1T-TiSe2 (P-3m1): calculated and measured properties

### Plasma energy
| source | value | notes |
|---|---|---|
| LDA | 2.924 eV | calculated |
| r2SCAN+D4, from the optical spectrum | 1.56 eV | calculated |
| r2SCAN+rVV10 | 1.64 eV | calculated |
| r2SCAN, from the optical spectrum | 1.95 eV | calculated |
| PBE+D3(BJ) | 2.815 eV | calculated |
| r2SCAN, from the Fermi surface | 1.95 eV | calculated |
| expt. | 0.992 eV | single crystal, in the basal plane, 300 K, Drude-Lorentz fit to infrared reflectance |

### Density
| source | value | notes |
|---|---|---|
| r2SCAN+D3(BJ) | 5.232 g/cm³ | calculated |
| optB88-vdW | 5.14 g/cm³ | calculated |
| vdW-DF3-opt2 | 5.36 g/cm³ | calculated |
| PBE+D3(BJ) | 5.558 g/cm³ | calculated |
| r2SCAN+D4 | 5.1 g/cm³ | calculated |
| rVV10 | 5.078 g/cm³ | calculated |
| PBEsol | 5.49 g/cm³ | calculated |
| optB86b-vdW | 5.3 g/cm³ | calculated |
| vdW-DF-cx | 5.45 g/cm³ | calculated |
| r2SCAN | 4.93 g/cm³ | calculated |
| rev-vdW-DF2 | 5.31 g/cm³ | calculated |
| r2SCAN+rVV10 | 5.17 g/cm³ | calculated |
| expt. | 5.26 g/cm³ | hexagonal |

### C66
| source | value | notes |
|---|---|---|
| revTPSS | 43.9 GPa | calculated |
| r2SCAN+D4 | 45.4 GPa | calculated |
| LDA | 48.7 GPa | calculated |
| vdW-DF-cx | 45.4 GPa | calculated |
| PBEsol | 44.6 GPa | calculated |
| PBE+D3 | 45.8 GPa | calculated |
| r2SCAN | 43.5 GPa | calculated |
| PBE0 | 46.1 GPa | calculated |
| HSE06+D3 | 51.4 GPa | calculated |
| r2SCAN+D3 | 46.9 GPa | calculated |
| MS2 | 41.5 GPa | calculated |
| optB86b-vdW | 43.7 GPa | calculated |
| BEEF-vdW | 37 GPa | calculated |
| PBE | 36.2 GPa | calculated |
| expt. | 39 GPa | trigonal, single crystal, inelastic neutron scattering |

### Debye temperature
| source | value | notes |
|---|---|---|
| r2SCAN+rVV10 | 259 K | calculated |
| expt. | 251 K | hexagonal layered, charge density wave state, powder, calorimetric, heat capacity |
| expt. | 244 K | hexagonal layered, charge density wave state, ceramic, calorimetric, low-temperature heat capacity fit |
| expt. | 220 K | hexagonal layered, charge density wave state, ceramic, calorimetric, low-temperature heat capacity fit |

### Lattice constant a
| source | value | notes |
|---|---|---|
| optB86b-vdW | 3.516 Å | calculated |
| PBE+D3 | 3.481 Å | calculated |
| PBE | 3.541 Å | calculated |
| PBEsol | 3.471 Å | calculated |
| OFR2 | 3.517 Å | calculated |
| PBE+D3(BJ) | 3.482 Å | calculated |
| HSE06 | 3.551 Å | calculated |
| LDA | 3.439 Å | calculated |
| r2SCAN | 3.562 Å | calculated |
| r2SCAN0 | 3.563 Å | calculated |
| AM05 | 3.47 Å | calculated |
| PBE0 | 3.552 Å | calculated |
| r2SCAN-L | 3.561 Å | calculated |
| MS2 | 3.539 Å | calculated |
| expt. | 3.53 Å | hexagonal |
| expt. | 3.54 Å | - |
| expt. | 3.548 Å | CdI2 type |
| expt. | 3.539 Å | 1T high-temperature phase, single crystal, 300 K, synchrotron single-crystal XRD |

### C12
| source | value | notes |
|---|---|---|
| revPBE+D3 | 26.2 GPa | calculated |
| PBE+D3 | 25.9 GPa | calculated |
| r2SCAN+D3 | 26.7 GPa | calculated |
| optB86b-vdW | 25.4 GPa | calculated |
| LDA | 29.21 GPa | calculated |
| BEEF-vdW | 18.1 GPa | calculated |
| PBE | 19.3 GPa | calculated |
| PBE0 | 23.2 GPa | calculated |
| r2SCAN | 24.6 GPa | calculated |
| r2SCAN0 | 25.9 GPa | calculated |
| LAK | 25 GPa | calculated |
| OFR2 | 25.8 GPa | calculated |
| revTPSS | 21 GPa | calculated |
| PBEsol | 25.7 GPa | calculated |
| expt. | 42 GPa | trigonal, single crystal, inelastic neutron scattering |

### C44
| source | value | notes |
|---|---|---|
| r2SCAN+D3 | 14.6 GPa | calculated |
| optB86b-vdW | 16.7 GPa | calculated |
| OFR2 | 11.3 GPa | calculated |
| PBE | 2.1 GPa | calculated |
| HSE06+D3 | 26.5 GPa | calculated |
| vdW-DF2 | 6.8 GPa | calculated |
| AM05 | 6.4 GPa | calculated |
| LDA | 22.7 GPa | calculated |
| MS2 | 6.9 GPa | calculated |
| PBEsol | 16.3 GPa | calculated |
| PBE0 | 2.2 GPa | calculated |
| r2SCAN+D3(BJ) | 15.27 GPa | calculated |
| r2SCANh | 7.1 GPa | calculated |
| r2SCAN | 7.4 GPa | calculated |
| expt. | 14.3 GPa | trigonal, single crystal, inelastic neutron scattering |

### Cohesive energy
| source | value | notes |
|---|---|---|
| r2SCAN | 4.54 eV/atom | calculated |
| r2SCAN+rVV10 | 4.74 eV/atom | calculated |
| expt. | 4.49 eV per atom | heats of formation |

### Volume
| source | value | notes |
|---|---|---|
| PBE0 | 24.4 Å³/atom | calculated |
| LDA | 19.84 Å³/atom | calculated |
| PBEsol | 20.75 Å³/atom | calculated |
| vdW-DF3-opt2 | 21.25 Å³/atom | calculated |
| r2SCAN | 23.12 Å³/atom | calculated |
| AM05 | 22.04 Å³/atom | calculated |
| r2SCAN0 | 23.28 Å³/atom | calculated |
| HSE06+D3 | 20.19 Å³/atom | calculated |
| MS2 | 23.05 Å³/atom | calculated |
| BEEF-vdW | 24.09 Å³/atom | calculated |
| PBE | 24.35 Å³/atom | calculated |
| PBE+D2 | 21.93 Å³/atom | calculated |
| HSE06 | 24.43 Å³/atom | calculated |
| optPBE-vdW | 22.9 Å³/atom | calculated |
| expt. | 21.60 Å³/atom | diffraction |
| expt. | 21.80 Å³/atom | diffraction |

### Band gap
| source | value | notes |
|---|---|---|
| LDA | 0.00 eV | calculated |
| LDA (VWN) | 0.00 eV | calculated |
| rVV10 | 0.00 eV | calculated |
| mBJ | 0.00 eV | calculated |
| rMS-RPBEl | 0.00 eV | calculated |
| PBEsol | 0.00 eV | calculated |
| WC | 0.00 eV | calculated |
| AM05 | 0.00 eV | calculated |
| TM | 0.00 eV | calculated |
| r2SCAN | 0.00 eV | calculated |
| N12-SX | 0.00 eV | calculated |
| HSEsol | 0.00 eV | calculated |
| PBE | 0.00 eV | calculated |
| PBE0 | 0.65 eV | calculated |
| expt. | 0.07 eV | - |
| expt. | 0.08 eV | 1T, normal state (1x1x1), 300 K, ARPES |